crystal	symmetry	system	functional	remark	result	experiment
cubic CaTiO$_{3}$	Pm$\bar{3}$m	-	RPBE	-	calculated E$_{g}$^dir 2.373 eV	CaTiO3 (orthorhombic perovskite, Pnma): smallest direct gap = 3.5 eV (Gamma-Gamma, approximate)
rhombohedral Si$_{3}$GeO$_{8}$	R$\bar{3}$	+3% biaxial strain in the (0001) plane	rev-vdW-DF2	-	direction-averaged hole mass m$_{h}$ (harmonic mean) 1.277 m_e	-
cubic BaHg$_{3}$	Pm$\bar{3}$m	-	PBEsol	-	volume 29.2 Å³/atom	-
hexagonal MnNi$_{2}$Sb	P6$_{3}$/mmc	-	LDA	-	net spin moment 0.98 μB/atom	MnNi2Sb (Fm-3m): saturation moment per atom = 0.825 μB
tetragonal MnCoPt$_{6}$	P4mm	-	SevenNet-l3i5 (machine-learned potential)	-	volume 15.0 Å³/atom	-
rhombohedral Mg$_{2}$HfGeO$_{6}$	R3	at 4 GPa	HSE06	-	calculated E$_{g}$^dir 6.609 eV	-
tetragonal Sr$_{2}$TiZrO$_{6}$	P4/mmm	at 4.5 GPa	rigid-ion Morse (force field)	-	volume 13.0 Å³/atom	-
orthorhombic ZrSiO$_{4}$	Cmmm	-	GW (G0W0@LDA)	-	calculated E$_{g}$^dir 3.449 eV	-
rhombohedral CdHfO$_{3}$	R3c	-	SCAN	doubtful: it includes the strain energy of another functional's geometry	formation energy from the elements -2.84 eV atom⁻¹	-
PdCuSn8	C222	-	MACE-MPA-0 (machine-learned potential)	-	volume 24.6 Å³/atom	-
CrPS4	C2/m	no spin	r2SCAN	doubtful: it includes the strain energy of another functional's geometry	total energy with respect to the ferromagnetically initialized calculation 1904 meV per Cr atom	-
cubic NiTl$_{4}$	Im$\bar{3}$m	at 2 GPa	PBEsol	-	cell length a 6.238 Å; crystal density 11.99 g/cm^3; mean distance to the closest neighbouring atom 2.701 Å; average nearest-neighbor distance at the 8-coordinate Ni site 2.701 Å	-
cubic TaSTe	F$\bar{4}$3m	-	SevenNet-0 (machine-learned potential)	without LO-TO splitting	top zone-centre optical mode 329 cm-1	-
Ga4GeTe7	P-3m1	on the lattice of Sc4GeTe7	LDA	-	calculated E$_{gap}$ 0.00 eV	-
monoclinic Mg$_{7}$CuO$_{8}$	P2/m	-	r2SCAN+rVV10	-	maximum spin magnetic moment on a single atom 0.664 μB	-
monoclinic Ga$_{4}$Al$_{4}$N$_{7}$P	Cm	-	PBEsol	-	cell length a 21.76 Å; lattice parameter b 3.227 Å; c-axis length 5.603 Å; crystal density 4.503 g/cm^3; mean distance to the closest neighbouring atom 1.927 Å; β angle of the conventional unit cell 104.7 °	-
tetragonal Ni$_{3}$GeO$_{5}$	P4/nmm	-	r2SCAN	-	maximum spin magnetic moment on a single atom 1.680 μB	-
antiperovskite Cr$_{3}$GaN	Pm$\bar{3}$m	-	PET-OMat-S (machine-learned potential)	-	formation energy from the elements -0.27 eV atom⁻¹	-
o-HfO$_{2}$	Pca2$_{1}$	-0.5% uniaxial strain along [100]	MACE-MPA-0 (machine-learned potential)	-	volume 11.2 Å³/atom	unstrained HfO2 (P21/c): volume = 11.53 Å³/atom (diffraction)
trigonal Cu$_{2}$InGaO$_{4}$	P$\bar{3}$m1	-	LDA	-	electron band mass 0.46 m_e	-
orthorhombic SnSi$_{5}$Ge$_{6}$	Pmm2	-0.5% uniaxial strain along [100]	HSE06	doubtful: the step to a band edge, which was taken from another method's bands, may not hold here	calculated E$_{g}$^dir 0.841 eV	-
Lu2HgS4	Fd-3m	-	MACE-MPA-0 (machine-learned potential)	-	formation energy from the elements -1.53 eV atom⁻¹	-
monoclinic HfTi$_{3}$Si$_{4}$	Pm	-3% uniaxial strain along [100]	PET-OMat-S (machine-learned potential)	-	volume 15.3 Å³/atom	-
CaCdGeP2	P63mc	+1% uniaxial strain along [11-20]	PBEsol	-	cell length a 3.951 Å; c-axis length 16.67 Å; crystal density 4.199 g/cm^3; mean distance to the closest neighbouring atom 2.568 Å; shortest bond length from Cd to its first coordination sphere 2.509 Å; largest Cd–ligand distance in the first coordination shell 2.648 Å	-
GeSi5N8	R-3m	-3% biaxial strain in the (0001) plane, other dimensions held	HSE06@PBE	-	calculated E$_{gap}$ 4.08 eV	-
monoclinic NiPS$_{3}$	C2/m	+3% uniaxial strain along [100]	vdW-DF-cx	not the ground state	net spin moment 0.27 μB/atom	-
CdBr$_{2}$	-	two-dimensional (2D) nanosheet, -0.75% biaxial strain in its plane	r2SCAN	-	lowest q = 0 optical phonon frequency ν$_{opt}$ (minus sign if imaginary) 75.51 cm-1	-
rhombohedral TaNb$_{2}$V$_{2}$N$_{5}$	R3m	-	WC	-	calculated E$_{gap}$ 0.00 eV	-
cubic Ag$_{2}$AuSn	Fm$\bar{3}$m	-	AM05	-	N(E) within ~0.2 eV of E$_{F}$ 0.273 states/eV per atom; average band velocity magnitude at E$_{F}$ 11.18 10⁵ m/s	-
gray tin (Sn)	-	-	r2SCAN	-	N(E) within ~0.2 eV of E$_{F}$ 0.031 states/eV per atom	-
gamma-TiCu	-	at 1.5 GPa	PBE	-	N(E) within ~0.2 eV of E$_{F}$ 0.617 states/eV per atom; average band velocity magnitude at E$_{F}$ 3.834 10⁵ m/s	-
hexagonal ThPd$_{2}$H$_{2}$	P6/mmm	-	PBEsol	-	lowest q = 0 optical phonon frequency ν$_{opt}$ (minus sign if imaginary) 57.01 cm-1	-